Computed values

crystal; symmetry; theory; remark; result; observed
Cu3SbS3; P21/c; HSE06 hybrid DFT; -; "calculated direct gap Eg^dir 1.88 eV; calculated Eg^SOC 1.74 eV; calculated Eg^dir (with SOC) 1.83 eV"; Cu3SbS3 (I-43m): band gap 1.0 eV (approximate)
Janus SSeSn; -; HSE06 hybrid DFT; -; calculated E_gap 1.62 eV; SSeSn (alloy, P-3m1): band gap 1.59 eV (nanostructure, diffuse reflectance)
Zr4As3P; P-3m1; r2SCAN meta-GGA; metallic, and in good metals electrons carry most of the heat; "Pugh's ratio B/G 1.71; speed of longitudinal sound waves 6.00 km/s; transverse sound velocity 3.44 km/s; mean sound velocity vm 3.82 km/s; θ_Debye 419 K; theoretical minimum κL 0.97 W m⁻¹ K⁻¹"; -
Ir₃Mg₂Sn; P-3m1; r2SCAN meta-GGA; -; "real part of the dielectric function at 633 nm -0.17; imaginary part of the dielectric function at 633 nm 18"; -
ζ-Fe2N-type ditungsten carbide; -; r2SCAN meta-GGA; -; "orbital-resolved DOS at EF for W 5d (eV⁻¹ per W atom) 0.61; orbital-resolved DOS at EF for C 2p (eV⁻¹ per C atom) 0.091"; -
Au₁₄CuPt; Amm2; r2SCAN meta-GGA; -; "orbital-resolved DOS at EF for Pt 5d (eV⁻¹ per Pt atom) 0.46; orbital-resolved DOS at EF for Cu 3d (eV⁻¹ per Cu atom) 0.16; orbital-resolved DOS at EF for Au 5d (eV⁻¹ per Au atom) 0.11"; -
C₁₅H₁₂CdN₄O₄; P-1; r2SCAN+rVV10; -; "band gap pressure coefficient -140 meV/GPa; calculated change in band gap per unit volumetric strain 2.51 eV; calculated volume deformation potential of the minimum direct band gap 2.58 eV; K 17.9 GPa"; -
Au₂InZn; P2₁/m; r2SCAN meta-GGA; -; enthalpy of formation -0.20 eV/atom; -
CdCr₂O₈Pa; I-4m2; r2SCAN+U; -; "Pa 5f PDOS per atom integrated over occupied states 1.4; mean energy of the filled protactinium 5f states measured from the valence band edge -3.85 eV; O 2p PDOS per atom integrated over occupied states 4.8; mean energy of the filled oxygen 2p states measured from the valence band edge -4.18 eV"; -
CuGe₄Ir₃La₂; P-4m2; r2SCAN meta-GGA; -; "La 5d PDOS per atom integrated over occupied states 2.2; occupied La 5d band center relative to the Fermi level -2.78 eV; La 4f PDOS per atom integrated over occupied states 0.2; occupied La 4f band center relative to the Fermi level -1.92 eV; Ir 5d PDOS per atom integrated over occupied states 8.1; occupied Ir 5d band center relative to the Fermi level -2.84 eV"; -
Cu₂HfSe₃; C2/m; r2SCAN meta-GGA; -; bandgap (r2SCAN, SOC not included) 0.74 eV; -
VWMn2; P4/mmm; r2SCAN meta-GGA; -; "real part of the dielectric function at 633 nm 4.3; imaginary part of the dielectric function at 633 nm 19"; -